* L11-ordered AuCu: BLYP (remark: doubtful: it includes the strain energy of another functional's geometry) formation energy 0.1 eV/atom; vs experiment: AuCu (phase not stated): formation enthalpy = -4.46 kcal/mol (298.15 K)
* Co₃AgCu₂ (space group P3m1, no. 156): optB88-vdW (remark: doubtful: it includes the strain energy of another functional's geometry) formation energy 0.2 eV/atom
* Ca4PbTe5 (space group I4/mmm): vdW-DF3-opt2 (remark: doubtful: it includes the strain energy of another functional's geometry) formation energy -1.4 eV/atom
* SnSiO₃ (space group Cmcm, no. 63): r²SCAN+D3(BJ) formation energy -2.0 eV/atom
* NiTeS (space group P3m1, no. 156), sheet, 1 monolayer: MACE-MPA-0 (machine-learned potential) (remark: doubtful: it includes the strain energy of another functional's geometry) formation energy -0.2 eV/atom
* Pt2OCl2 (space group I41/amd): DFT-r2SCAN (remark: doubtful) formation energy -0.4 eV/atom
* PdSn4 (space group P4/nbm): DFT-PBEsol formation energy -0.3 eV/atom; vs experiment: PdSn4 (Ccce): formation enthalpy = -135 kJ/mol
* Ba2Pt2In (space group C2/c): PET-MAD-S 1.6 (machine-learned potential) formation energy -0.9 eV/atom
* Ti₂PtSi₂ (space group P4/mbm, no. 127): GAM formation energy -1.1 eV/atom
* ScZr4Cu (space group P4/mmm): DFT-HSE06 (remark: doubtful: it includes the strain energy of another functional's geometry) formation energy 0.0 eV/atom
* Au₄In₄Te₇Se (space group Cm, no. 8): DFT-r2SCAN formation energy -0.4 eV/atom
* Fe₆Co₆NiPd (space group Amm2, no. 38): BEEF-vdW (remark: doubtful: it includes the strain energy of another functional's geometry) formation energy 0.0 eV/atom
* Hf₂IrSi₂ (space group Immm, no. 71): DFT (LDA) (remark: doubtful: it includes the strain energy of another functional's geometry) formation energy -1.0 eV/atom
* MgZnSSe (space group Cm, no. 8): PET-OMAD-S (machine-learned potential) formation energy -1.0 eV/atom
* Lu₄AlGa₃C₄ (space group Cm, no. 8): DFT-r2SCAN formation energy -0.5 eV/atom
* Pb3CdS4 (space group Pm-3m): DFT-PBEsol formation energy -0.5 eV/atom
* ScPdCu2Ni2 (space group Imm2): DFT-PBEsol formation energy -0.4 eV/atom
* Ca2La2InSnGe4 (space group P2/m): BEEF-vdW formation energy -0.7 eV/atom
* CrTaC₂ (space group P4/mmm, no. 123): DFT-r2SCAN (remark: doubtful: it includes the strain energy of another functional's geometry) formation energy -0.3 eV/atom
* V₅Ir (space group Cmmm, no. 65): DFT-HSE06 (remark: doubtful: it includes the strain energy of another functional's geometry) formation energy -0.4 eV/atom
* Co₂₁B₆Sn₂ (space group Fm3̄m, no. 225): BEEF-vdW (remark: doubtful: it includes the strain energy of another functional's geometry) formation energy -0.1 eV/atom
* CuHg2AlSe4 (space group I-4): DFT-r2SCAN formation energy -0.5 eV/atom
* Y₂ScIrGa₃Ge₂ (space group Amm2, no. 38): N12 formation energy -0.9 eV/atom
* LiUFe₄P₄ (space group Cmmm, no. 65): DFT-r2SCAN formation energy -0.6 eV/atom
* Pd7Cu2 (space group P-31m): SevenNet-l3i5 (machine-learned potential) formation energy -0.1 eV/atom
* PtCu₃Al₄ (space group Im3̄m, no. 229): PET-OMat-S (machine-learned potential) formation energy -0.4 eV/atom
* Li₂ReBr₆ (space group P3̄1m, no. 162), sheet, 1 monolayer: DFT-HSE06 (remark: not the ground state; doubtful: it includes the strain energy of another functional's geometry) formation energy -1.1 eV/atom
* GeC₇ (space group Cm, no. 8): DFT (LDA) formation energy 0.7 eV/atom
* Ba₃InSb₂O₉ (space group P3̄m1, no. 164): MACE-MPA-0 (machine-learned potential) formation energy -2.2 eV/atom
* NbPd₂ (space group I4/mmm, no. 139): r²SCAN+D3(BJ) formation energy -0.4 eV/atom
* Sc2RuCo (space group P4/mmm): DFT-r2SCAN formation energy -0.4 eV/atom
* Sc₂Se₃ (space group R3̄c, no. 167): DFT-PBEsol formation energy -1.7 eV/atom